Simulation summary

InLu5N6 [C2/m], on the lattice of LaLu5N6 by HSEsol → theoretical E_g^dir 2.542 eV
Ne [P6_3/mmc] by DD-r²SCANH → theoretical E_g^dir 22.70 eV; vs experiment: Ne (solid, Fm-3m): band gap 21.69 eV (0 K)
epsilon-FeSi, -4.5% biaxial strain in the (110) plane, other dimensions held by mBJ → theoretical E_g^dir 0.320 eV; vs experiment: unstrained FeSi (cubic FeSi (B20), P213): smallest direct gap 0.07 eV (single crystal, 7 K, spectroscopic ellipsometry)
Rb4AuH3 [Fmmm] by DFT (r2SCAN) (remark: doubtful: the cells may differ in a second way, such as a distortion that only some of them made, so their differences needn't come from the stated change) → theoretical E_g^dir 2.289 eV